{"formula": "ordered Ga0.5Al0.5N", "sg": "P3m1", "case": "-0.8% biaxial strain parallel to (0001)", "xc": "GGA-PBEsol", "volume per atom [Å3/atom]": 10.8}
{"formula": "sodium niobium oxide (NaNbO2)", "sg": "P6_3/mmc", "xc": "PW91", "volume per atom [Å3/atom]": 11.2, "measured": "volume = 11.01 Å³/atom (diffraction)"}